First-principles data

With LDA, we obtain for ordered Cd₀.₅Zn₀.₅WO₄ [P2] (under uniaxial strain of -3% in the [010] direction) a strain energy per atom of 4.295 meV per atom and a uniaxial stress σ (positive in tension) of -3.881 GPa.
With PBEsol, we obtain for Nb₄Co₇Ge₆ [Im-3m] a formation enthalpy of -0.40 eV per atom.
Calculations on Mg₂AuAg [Fm-3m] (-3% (111) biaxial strain) with PET-OMAD-S (machine-learned potential) yield a strain energy per atom of 17.62 meV per atom and a mean biaxial stress (tension positive) of -5.669 GPa.
Calculations on WMo₆ [Fmmm] (-2% (010) biaxial strain) with EAM (force field) yield a strain energy per atom of 19.53 meV per atom and a mean biaxial stress (tension positive) of -10.32 GPa.
Experimentally, Bi (R-3m) has a volume of 35.38 Å³/atom (diffraction). Calculations on simple cubic Bi with MACE-MPA-0 (machine-learned potential) yield an atomic volume of 35.1 Å3/atom.
With PET-OMat-S (machine-learned potential), we obtain for TiWRuCo [P4mm] a formation enthalpy of -0.18 eV per atom.
With revPBE, we obtain for LiBiZr₂O₆ [P4/mmm] (remark: doubtful) a hole effective mass (harmonic mean over directions) of 1.715 m_e.
With PBEsol, we obtain for wurtzite InSb (-1.5% (0001) biaxial strain) a frequency of the lowest Γ-point optical mode (negative values denote imaginary frequencies) of 28.91 cm⁻¹.
Calculations on BaCd₂CSe [P3m1] with PET-MAD-S 1.6+D3(BJ) (machine-learned potential) yield an atomic volume of 23.4 Å3/atom.
Calculations on Lu2Ni21B6 [Fm-3m] with PBE yield a maximum spin magnetic moment on a single atom of 0.000 Bohr magnetons.
Calculations on ordered PdSe₀.₇₅S₁.₂₅ [R3] with PBE yield an atomic volume of 18.9 Å3/atom.
Calculations on ZrPtGe [F-43m] with PBEsol yield a mass density of 10.33 g/cm³, an avg. NN distance r_NN of 2.656 angstrom, a unit-cell edge length a of 6.133 angstrom and an average of the 4 shortest interatomic distances from the Zr site of 2.656 angstrom.